Computed values

CsGaSe2 (cesium gallium selenide) [C2/c] by hybrid DFT (HSE06) -> calculated VBM–CBM gap 3.51 eV
Nd3HO4 [Pmma] by hybrid DFT (HSE06) (remark: 4f levels left out) -> calculated VBM–CBM gap 2.94 eV
SrB2O3F2 [P21] by hybrid DFT (HSE06) -> calculated VBM–CBM gap 8.90 eV
PdBr2 (palladium bromide) [C2/m] by hybrid DFT (HSE06) -> calculated VBM–CBM gap 1.68 eV
Ca2BeN2 [I4/mmm] by DFT (r2SCAN) -> calculated VBM–CBM gap 1.47 eV
Lu2Ba3O5Cl2 [I4/mmm] by hybrid DFT (HSE06) -> calculated VBM–CBM gap 5.18 eV
LaTaRu4Ge3 [I4mm] by DFT (r2SCAN) -> calculated VBM–CBM gap 0.00 eV
Sr2HfO4 (strontium hafnium oxide) [Cmce] by hybrid DFT (HSE06) -> calculated VBM–CBM gap 5.48 eV
Na4SiO4 [P-43n] by hybrid DFT (HSE06) -> calculated VBM–CBM gap 5.46 eV
ScTaBe2B2 (scandium tantalum beryllium boride) [P63/mmc] by DFT (r2SCAN) -> calculated VBM–CBM gap 0.00 eV
BeMgSiC2 [P3m1] by DFT (r2SCAN) -> calculated VBM–CBM gap 1.69 eV
powellite (MoCaO4) by r2SCANh -> calculated VBM–CBM gap 4.73 eV; vs experimental value: band gap = 4.76 eV (single crystal, optical absorption edge)